| Crystal | Symmetry | Method | Volume [Å³ per atom] | experimental value |
|---|---|---|---|---|
| B2 NiAl | Pm-3m | PBE | 12.1 | volume = 11.96 Å³/atom (diffraction) |